Computed values

## NiAsS (010) (space group Pca2_1, orthorhombic), 16.8 Å slab
HSE results
remark: doubtful: it includes the strain energy of another functional's geometry
surface energy: 0.63 J/m²

## K2GeF6 (space group P-3m1)
LAK results
calculated widest gap near the Fermi level: 7.065 eV
calculated gap between filled and empty levels: 7.065 eV

## Rb5Cl4I (space group C2/m, monoclinic)
PET-OMat-S (machine-learned potential) results
formation energy: -1.98 eV per atom

## PtSiS (space group Pca2_1, orthorhombic)
WC results
hole mass (harmonic mean over directions): 0.390 m_e

## InAl2BP4 (space group Amm2, orthorhombic)
HSE results
calculated widest gap near the Fermi level: 1.267 eV
calculated gap between filled and empty levels: 1.267 eV

## ZrMnPt2 (100) (space group I-4m2, tetragonal), 7.8 Å slab
r²SCAN results
net magnetic moment: 1.04 μB per atom

## MgRuCoSi (110) (space group F-43m, cubic), 6.2 Å slab
GGA-PBEsol results
density of states within about 0.2 eV of the Fermi level: 1.144 states/eV per atom

## GeCu2O4 (space group C2/c, monoclinic)
r²SCAN+rVV10 results
largest spin moment on one atom: 0.691 μB
experimental value: GeCu2O4 (I41/amd): ordered moment = 0.89 μB (for Cu, 2 K, neutron powder diffraction)

## Ca3Au4 (space group R-3, rhombohedral), Zn_Au defect (site 1 of 3), 1 in every 16 substituted
r²SCAN results
substitution energy: 1.13 eV

## ScPtCuSn (space group F-43m)
GGA-PBEsol results
reflectance at 589 nm: 57.47 %
extinction coefficient at 589 nm: 3.321
refractive index at 193 nm: 1.558
extinction coefficient at 193 nm: 2.480

## SnClBr (space group Pnma, orthorhombic), neutral H_i defect, 24-atom cell, chemical potentials of the pure elements
r²SCAN+rVV10 results
formation energy: 2.52 eV

## NbWCrMn (space group F-43m, cubic)
r²SCAN+rVV10 results
density of states within about 0.4 eV of the Fermi level: 0.439 states/eV per atom

## Cd4Se3S (space group Amm2)
GGA-PBEsol results
volume: 28.8 Å³ per atom

## Ti3NbMo5 (space group Imm2)
r²SCAN results
density of states within about 0.4 eV of the Fermi level: 1.016 states/eV per atom
energy of mixing from Nb4Mo5 and Ti4Mo5 in the I4/mmm structure: 3.327 meV/atom

## Ca4Zn3In (space group I4/mmm), (100) surface, 7.8 Å film
HSE results
calculated band gap: 0.00 eV

## FePd3Pt (space group Cm, monoclinic)
EAM (force field) results
shear modulus (Hill average): 63.75 GPa
Young's modulus (Hill average): 174.3 GPa
highest zone-centre vibration of the computed cell: 214.4 cm⁻¹
energy of mixing from FePt4 and FePd4 in the I4/m structure: 28.95 meV/atom
Poisson's ratio (Hill average): 0.367
longitudinal speed of sound in a polycrystal: 4.737 km/s